Computed values

Calculations on an O atom (neighbours In at 2.09 Å (which has 6 O), In at 2.13 Å (5 O), In at 2.13 Å (5 O)) in a-In-Ga-O (cation ratio In:Ga = 3:1) (defect-free, quenched sample 1, rearranged to a lower form, 1 eV broadening, energy scale calibrated to ZnO's measured peak) with r²SCAN with half a core hole (remark: not checked against measurements; a learned potential made the glass) yield a peak cross-section of the O K-edge absorption (1st of 4 peaks) of 0.99 Mb, a peak cross-section of the O K-edge absorption (2nd of 4 peaks) of 1.07 Mb, a peak cross-section of the O K-edge absorption (3rd of 4 peaks) of 0.50 Mb and a peak cross-section of the O K-edge absorption (4th of 4 peaks) of 0.45 Mb.

With r2SCAN, we obtain for D513 Ni2Al3(11-20) roughened by 0.5 monolayer of its own atoms on random lattice sites (mean of 2 samples, 135 Å² surface cell) (remark: not checked against measurements) a fraction of reflected electrons that keep their in-plane wavevector of 0.37 and a fraction of electrons reflected into another band of 0.58.

With RPBE, we obtain for YNi₂Si₂ (I4/mmm, tetragonal) a lattice constant a of 3.9989 Å and a lattice constant c of 9.6246 Å. Experiment gives YNi2Si2 (I4/mmm) a = 3.955, c = 9.568 Å (powder, X-ray diffraction).

With rev-vdW-DF2, we obtain for C in place of one Si atom 3.2 Å below the Si-terminated Mo3Si(110) surface (C relaxes off the site) (remark: this method missed its lab check on pure metals) a substitution energy (C taken from gaseous CH4 minus 2 H2, Si returned to solid Si) of 4.74 eV.

With HSE06 on r²SCAN geometries, we obtain for an O atom (bonded to 1 In, 1 Ga and 1 Zn; 3.56 Å from the defect) at an O vacancy holding one H (charge +1; as H on metal; the missing O was bonded to 2 Ga and 1 Zn; nearest metals Ga at 2.0 Å, Ga at 2.0 Å, Zn at 2.9 Å, Ga at 3.2 Å and Ga at 3.3 Å) in amorphous mixed oxide of indium, gallium and zinc in the atomic proportions 1:3:2 (remark: such values missed their lab check; a learned potential made the glass) a quadrupole coupling C_Q of ¹⁷O of 4.99 MHz.

Calculations on a vdW bilayer with a WSe₂ lower layer and a WSSe upper layer (inner Se, central W, outer S) stacked AbA BaB (sites lettered from the bottom, anions in capitals, strained to a common lattice) with rev-vdW-DF2 (remark: not checked against measurements) yield an electrostatic potential step (vacuum above minus below) of -711.6 mV, an interlayer shear mode of rigid layers of 16.6 cm-1 and an interlayer breathing mode of rigid layers of 27.5 cm-1.

With ωB97M-V//r²SCAN+rVV10, we obtain for the reaction O-H* + O-GaEt2* → (O)2GaEt* + C2H6 (later ligand exchange; following O-H* + GaEt3 → O-GaEt2* + C2H6; the grafted Ga is bonded to one O and one OH of the surface) on hydroxylated α-Al2O3(0001), with 15.3 bridging OH per nm² (1.37 nm² cell) (remark: not checked against measurements) a reaction energy (to the separated products) of -0.18 eV, a reaction energy (to the separated products, at the best site found) of -0.77 eV, a reaction energy (to the adsorbed products, before desorption) of -0.52 eV and a desorption energy of the gaseous product of 0.34 eV.

With PBE0-D3(BJ)//ωB97X-D3(BJ), we obtain for the gas-phase dissociative electron attachment e⁻ + Ta(NEt)F3 → Ta(NEt)F2 + F⁻ (remark: not checked against measurements) a thermochemical threshold energy at 0 K of 3.14 eV.

With HSE06, we obtain for interstitial H near the interface of Si4O5N2 on Si(001) (2.4 Å into the Si from interface 1, bonded to 2 Si at charge +1, bonded to 1 Si at charge -1) (remark: one site in one model; its depth differs with its charge) a net spin moment (charge state +1) of 0.00 μB, a length of the H atom's shortest bond, to Si (charge state +1) of 1.576 Å and an intrinsic atomic orbital (IAO) charge of the H atom (charge state +1) of -0.14 e.

With r²SCAN with a full core hole, we obtain for an O atom (of a hydroxyl; neighbours Ga at 1.87 Å (which has 4 O), In at 2.26 Å (6 O); H at 0.983 Å; 0.98 Å from the defect) at interstitial H (charge +1; as a hydroxyl; nearest metals Ga at 2.4 Å, Ga at 2.6 Å, In at 2.7 Å, In at 2.8 Å and Ga at 2.9 Å) in amorphous phase of InGaZnO₄ (270 K/ps quench) (1 eV broadening, energy scale calibrated to ZnO's measured peak) (remark: not checked against measurements; a learned potential made the glass) a peak cross-section of the O K-edge absorption (1st of 2 peaks) of 0.95 Mb and a peak cross-section of the O K-edge absorption (2nd of 2 peaks) of 1.74 Mb.

Calculations on Σ3 [11̄0] tilt ATGB in fcc Rh with (331) and (5 5 11) terminating planes with PBEsol (remark: not checked against measurements) yield a work of separation of 4.96 J/m².

Calculations on benzene adsorbed on Co(0001), with a full layer of H in fcc hollows (coverage 1.19 per nm², intact) with r²SCAN+rVV10 yield a shortest nonbonded distance from adsorbate C to surface Co of 3.71 Å.

With r²SCAN + Boltzmann transport, we obtain for ScGe2 (Cmcm) (remark: this method missed its lab check) a phonon-limited resistivity at 373 K (along a) of 24.7 μΩ cm, a phonon-limited resistivity at 373 K (along b) of 40.8 μΩ cm, a phonon-limited resistivity at 373 K (along c) of 17.2 μΩ cm and a phonon-limited resistivity at 373 K (averaged over directions) of 24.4 μΩ cm.

With HSE06 on r²SCAN geometries, we obtain for an In atom (bonded to 4 O; to 5 O without the defect; 2.22 Å from the defect) at an O vacancy (charge +2; the missing O was bonded to 1 In, 1 Ga and 1 Zn; nearest metals Zn at 2.2 Å, In at 2.2 Å, Ga at 2.3 Å, Zn at 3.3 Å and In at 3.4 Å) in amorphous In-Ga-Zn oxide (In:Ga:Zn = 4:2:3) (remark: such values missed their lab check, which had only other elements; a learned potential made the glass) a quadrupole coupling C_Q of ¹¹⁵In of 294 MHz.

Calculations on gaseous NiCl2(OH2) (name: aquadichloronickel) with ωB97M-V//ωB97X-D3(BJ) yield a ground-state spin multiplicity of 3.

Calculations on rocksalt AlN co-doped with 2.08% Mg on the cation sublattice and 2.08% O on the anion sublattice (stress-free, one quasi-random Al47MgN47O cell) with r²SCAN+rVV10 yield a volume per cation site of 16.47 Å³.

With PBE0-D3(BJ)//ωB97X-D3(BJ), we obtain for Cl atom loss from gaseous GaHFCl to form GaHF (remark: not checked against measurements) a bond dissociation energy at 0 K of 4.28 eV.

Calculations on the loss of one H atom from adsorbed CH₃NCH₂ to the Al/Ni-terminated NiAl(110) surface, leaving CH₃NCH* and H* with harmonic transition-state theory on optB88-vdW//rev-vdW-DF2 (remark: the same calculation in rev-vdW-DF2 missed its lab check on barriers) yield a log10 of the forward rate constant in s⁻¹ (200 °C) of 8.6, a log10 of the forward rate constant in s⁻¹ (300 °C) of 9.4, a log10 of the forward rate constant in s⁻¹ (400 °C) of 9.9, a log10 of the backward rate constant in s⁻¹ (300 °C, per site at unit coverages) of 8.0 and a log10 of the reaction probability per collision from the gas (300 °C) of 0.0.

With DD-PBE0 on HSE06 geometries, we obtain for Mg on Si's site next to N on O's site in α-quartz SiO2 (P3221) (charge +2, spin 1/2, about C1 symmetry, nucleus: Si with 4 O at 1.59 to 1.70 Å, 2.71 Å from the atom with the most spin) a net spin on the atom (in its Voronoi cell) of 0.004 electrons.

Calculations on a substrate-free HfO₂ film 8 cation layers thick, cut parallel to the (1̄01) plane of the monoclinic P21/c crystal (2×1 cell, bare) with r²SCAN+rVV10 (remark: not checked against measurements) yield a polar displacement of the cations relative to the anions in the film's middle (in-plane magnitude) of 0.022 Å and a polar displacement of the cations relative to the anions in the film's middle (out-of-plane magnitude) of 0.000 Å.

With r²SCAN+rVV10, we obtain for the etch step CF4(g) → CF3 (on 1 O and 1 Sr) + F (on 4 Sr and 1 Ti) (CF4 breaking its C-F bond) on bare tetragonal SrTiO3(001), SrO-ended (1.21 nm² cell) a Bader charge of the reacting Sr atom at the transition state of 1.63 e, a Bader charge of the reacting O atom at the transition state of -1.24 e, a Bader charge of the reacting C atom at the transition state of 2.14 e and a Bader charge of the reacting F atom at the transition state of -0.64 e.

Calculations on CH₂CHC* dissociation to CHCHC* and H* on the Mo/N termination of β-Mo₂N(001) with RPBE//rev-vdW-DF2 (remark: not checked against measurements; the program warned about an electronic state) yield a reaction energy (each species adsorbed separately) of 0.78 eV.

With B3LYP-D4/C-PCM with no outer waters, we obtain for SnF₅(H₂O)⁻ (aq) (octahedral, singlet) a O-H bond length of the most positive H of 0.975 Å, a zero-point energy of 89.4 kJ/mol and a coordination number of Sn of 6.

Calculations on the dipolar dissociation (DD) channel e⁻ + SiHF₂ → F⁻ + [SiHF]⁺ + e⁻ (gas phase) with r²SCAN-D4//ωB97X-D3(BJ) (remark: not checked against measurements) yield a thermochemical threshold energy at 0 K of 11.42 eV.

With ωB97X-D3(BJ), we obtain for gaseous toluene a zero-point energy of 3.515 eV.

With r²SCAN on r²SCAN+rVV10 geometries, we obtain for a C atom (bonded to 3 H and C) of intact adsorbed HNEtMe on NiSi(010) (clean surface, Pnma indexing, b = shortest axis) (coverage 0.89 per nm²) (remark: the thin slab distorts; the surface is metastable, as it has a lower form; the hole is probably overscreened in this small cell) a Bader charge of C (with the core hole, counting its charge) of -1.13 e and an adsorbate's gain of Bader electrons with the core hole (which overstates the charge transfer) of 0.37.

With a collision-limit estimate on ωB97M-V//PBE0-D3(BJ), we obtain for the gas-phase reaction BiMe → Bi + Me (remark: not checked against measurements) a log10 of an upper bound on the high-pressure rate constant in s⁻¹ (200 °C) of -3.0, a log10 of an upper bound on the high-pressure rate constant in s⁻¹ (300 °C) of 0.3 and a log10 of an upper bound on the high-pressure rate constant in s⁻¹ (400 °C) of 2.6.

Calculations on gaseous C8H24GeN4O4 (SMILES CN(C)[O][Ge]([O]N(C)C)([O]N(C)C)[O]N(C)C) (from the crystal with space group P-1, 2 formula units per primitive cell) with rev-vdW-DF2 yield a dipole moment of 1.71 D and a mean Ge-O bond length of 1.795 Å.

With r2SCAN, we obtain for a Zn atom (bonded to 4 O; 3.85 Å from the defect) at an O vacancy holding one H (charge +1; as H on metal; the missing O was bonded to 2 Ga and 1 Zn; nearest metals Ga at 1.7 Å, Zn at 2.9 Å, Ga at 3.0 Å, Zn at 3.4 Å and Zn at 3.4 Å) in a-Ga-Zn-O (cation ratio Ga:Zn = 1:2) (remark: such values missed their lab check; a learned potential made the glass; the sign means little, as η is near 1) a quadrupole coupling C_Q of ⁶⁷Zn of -20.0 MHz and a field-gradient asymmetry η of 0.98.

Calculations on a free-standing (-111) film of 5 cation layers cut from monoclinic (P21/c) ZrO2 (with 5 H2O taken up on each face per 44 Å² cell) with r²SCAN+rVV10 (remark: not checked against measurements) yield a spacing between cation layers 1 and 2 (counted from the surface, mean of both faces) of 3.157 Å and a spacing between cation layers 2 and 3 (counted from the surface, mean of both faces) of 3.170 Å.

With r²SCAN+rVV10, we obtain for MgCp2 adsorbed on Si(110), with one H on each top Si atom (coverage 0.80 per nm², intact) a shortest nonbonded distance from adsorbate C to surface H of 2.66 Å.

With r²SCAN on r²SCAN+rVV10 geometries, we obtain for intact adsorbed SiCl2 on uncovered (111) face of CoSi₂ with a terminal silicon–cobalt–silicon trilayer (coverage 0.91 per nm²) a work function with the adsorbate of 5.32 eV.